formula	symmetry	functional	remark	enthalpy of formation [eV per atom]	expt.
tetragonal K2PbTa2O7	I4/mmm	LDA	-	-2.68	-
Co4ZnGaN2	P-6m2	PBEsol	-	-0.11	-
VSnPtS6	P3m1	revTPSS	doubtful: it includes the strain energy of another functional's geometry	-0.49	-
SbGa3P4	P3m1	r²SCAN	-	-0.20	-
A15 Nb3Sn	Pm-3n	AM05	-	-0.23	NbSn0.3333 (alloy, Pm-3n): formation enthalpy -0.1678 eV/atom (298 K, Knudsen effusion mass spectrometry at high temperature)
hexagonal Hf3GeN2	P6_3/mmc	MACE-MPA-0 (machine-learned potential)	-	-1.35	-
Ta2NbWSe8	Pmm2	rev-vdW-DF2	-	-0.75	-
orthorhombic TaSiCSn	Pmm2	r²SCAN	-	0.77	-
monoclinic Cd3Se2Te	P2/m	PBEsol	-	-0.38	-
orthorhombic platinum manganese	Amm2	r²SCAN	not the ground state; doubtful	-0.50	-
ZrNiSi3	Cmmm	r²SCAN	-	-0.63	-
rhombohedral TaMoCo3Cu	R3m	HSE06	-	0.00	-
tetragonal MoGaOF2	P4/mmm	MS0	doubtful: it includes the strain energy of another functional's geometry	-1.43	-
RePt3O6	Cmmm	HSE06	-	-0.41	-
hexagonal W2Se3Te	P-6m2	r2SCAN+rVV10	-	-0.45	-
Sc5RhAu4	P4/mmm	LDA	doubtful: it includes the strain energy of another functional's geometry	-0.89	-
monoclinic Sn3Ge7Si2	Cm	PBEsol	-	0.08	-
monoclinic Pd4AuAgSn4	Pm	BEEF-vdW	-	-0.34	-
orthorhombic silicon monoselenide	Cmc2_1	r²SCAN	doubtful: it includes the strain energy of another functional's geometry	-0.33	-
tetragonal SrSb4O6Br2	I4/mmm	r2SCAN+D3(BJ)	-	-1.59	-
Ir8Co	I4/mmm	HSE06	-	0.12	-
orthorhombic Zr2IrAu	Pmc2_1	AM05	doubtful: it includes the strain energy of another functional's geometry	-0.71	-
rocksalt yttrium monoselenide	-	PBEsol	-	-1.87	-
cubic VRuCoGa	F-43m	N12	-	-0.42	-